- orthorhombic HfCuKS3 [Cmcm]: DFT (r2SCAN) calculated band gap 0.98 eV [expt.: optical gap 1.7 eV (roughly, at an unstated temperature, by diffuse reflectance, on a powder)]